DFT results

- InCa₂Li (Fm-3m): r²SCAN density of states within about 0.2 eV of the Fermi energy 0.472 states/eV per atom, ⟨v_F⟩ 3.755 10⁵ m/s, G_VRH 22.03 GPa, VRH Young's modulus 52.95 GPa, single-crystal elastic constant C11 46.41 GPa, single-crystal elastic constant C12 21.22 GPa
- ZrTiO4 (P21212), -1.5% biaxial strain in the (010) plane, other dimensions held: PBE computed energy gap 2.74 eV; vs experiment: unstrained ZrTiO4 (alloy, Pbcn): band gap 3.65 eV (diffuse reflectance at room temperature)
- AlBAs2 (R3m), +3.6% uniaxial strain along [1-100]: HSE06@PBE computed energy gap 0.84 eV
- NiCoGeSi (Pmc2₁), under uniaxial strain of -1.5% in the [100] direction: PBEsol cell volume per atom 12.2 Å^3/atom